DFT results

rhombohedral Au3CoSb8 (space group R-3) by DFT-r2SCAN => bulk modulus 88 GPa
tetragonal ReTa2 (space group I4/mmm) by DFT-r2SCAN => bulk modulus 263 GPa
hexagonal aluminum oxyhydroxide (space group P63mc) by r²SCAN+rVV10 => bulk modulus 134 GPa; vs experiment: AlO(OH) (Pmn21): bulk modulus = 152 GPa (powder, static compression)
monoclinic indium(III) selenide (space group Cm) by r²SCAN+rVV10 => bulk modulus 36 GPa; vs experiment: In2Se3 (beta' (monoclinic, layered), C2/m): bulk modulus = 41.7 GPa (powder, synchrotron XRD in diamond anvil cell)
tetragonal Zn2RaAs2 (space group I4/mmm) by r²SCAN+rVV10 => bulk modulus 56 GPa
Ir3Te2Se6 (space group R-3) by DFT-r2SCAN => bulk modulus 85 GPa
orthorhombic Pb4InZr27Ba4 (space group Cmm2) by DFT-r2SCAN => bulk modulus 40 GPa
rhombohedral Cr2NiTe3 (space group R-3c) by DFT-r2SCAN => bulk modulus 64 GPa
Sr3NTe (space group Pm-3m) by DFT-PBEsol => bulk modulus 42 GPa
half-Heusler MnIrSb (space group F-43m) by DFT-r2SCAN => bulk modulus 138 GPa
cubic Sn5Zn3Ge2P6 (space group I-43m) by DFT-r2SCAN => bulk modulus 67 GPa
RuTaO5 (space group P2/m) by DFT-r2SCAN => bulk modulus 189 GPa
NaHf2Ta2Al13Si (space group P4/nmm) by DFT-PBEsol => bulk modulus 96 GPa
hexagonal Re3InN6 (space group P-62m) by DFT-r2SCAN => bulk modulus 198 GPa
monoclinic Mg2SbN3 (space group C2/c) by DFT-r2SCAN => bulk modulus 167 GPa
tetragonal iron palladium (space group P4/nmm) by DFT-r2SCAN => bulk modulus 172 GPa